Calculated properties

| formula | space group | case | observed | theory | result |
|---|---|---|---|---|---|
| ScInO$_{3}$ | No. 194 | - | - | PBE | calculated band gap 1.96 eV |
| WCrO$_{6}$ | No. 123 | - | - | PBE | volume 13.1 Å³ per atom |
| MgSnO$_{2}$ | No. 74 | Imma-ordered | - | SevenNet-l3i5 (machine-learned potential) | volume 18.1 Å³ per atom |
| ordered Zr$_{0.5}$Ti$_{0.5}$Se$_{2}$ | No. 115 | - | Zr0.5Ti0.5Se2 (P2/m): volume 23.13 Å³/atom (diffraction) | PBE | volume 23.4 Å³ per atom |